We ran HSE06@PBE on h-BN (space group P63/mmc) (+1.2% biaxial strain in the (0001) plane) and found that its theoretical band gap is 4.71 eV. Experiment gives unstrained BN (hexagonal (hBN), P63/mmc) an optical gap of 5.9 eV (electron energy loss spectroscopy).
We ran PBEsol on hexagonal NbTa2C3 (space group P-6, No. 174) and found that its formation energy is -0.12 eV per atom.
We ran PBE+D3(BJ) on rhombohedral AlGaIn2Se6 (space group R3, No. 146) (remark: doubtful) and found that its DOS within ~0.2 eV of E_F is 0.015 states/eV per atom.
When InAl4As3Sb2 (space group R3m) is calculated with PBEsol, the volume is 26.5 Å³ per atom.
When cubic RuHfSnPbO6 (space group F-43m, No. 216) is calculated with PBE, the net magnetic moment μ is 0.20 μ_B/atom.
We ran PBEsol on rhombohedral AlInO3 (space group R32, No. 155) and found that its static dielectric constant κ is 13.1.
When orthorhombic FeMnLa (space group Imma, No. 74) is calculated with PBE, the DOS within ~0.2 eV of E_F is 1.129 states/eV per atom, the spin polarization near E_F is -26.35 % and the maximum atom-resolved spin moment is 2.530 μ_B.
We ran LDA on monoclinic MoTi4W3Si8 (space group Pm, No. 6) and found that its formation energy is -0.47 eV per atom.